HSE06 run on 24R-SiC (space group R3m) finished: calculated band gap = 2.61 eV; vs measured: band gap = 2.73 eV (24R, 8 K, exciton energy gap)
r²SCAN run on monoclinic SrInVO5 (space group #15) finished: calculated band gap = 2.91 eV
HSE06 run on orthorhombic zinc antimony nitride (space group #44) finished: calculated band gap = 0.96 eV; vs measured: Zn2SbN3 (alloy, P63mc): band gap = 1.55 eV (film, 4.25 K, near-band-edge photoluminescence)
r²SCAN run on cubic Ti6O7 (space group #225) finished: calculated band gap = 0.00 eV